DFT results

ordered Ga0.5Al0.5As (P3m1) (ε_biax = +2% in the (0001) plane, all other strains zero) was studied in SevenNet-0+D3(BJ) (machine-learned potential), where its lowest zone-center optical phonon frequency (negative if imaginary) equals 73.60 cm⁻¹.

Measurements on Cu2MnSnS4 (I-42m) find a saturation moment per atom of 0.5875 μB (in a saturating field, 1.4 K, vibrating-sample magnetometry). Within LDA, stannite Cu2MnSnS4 (I-42m) is found to have a net spin moment of 0.6 μB/atom.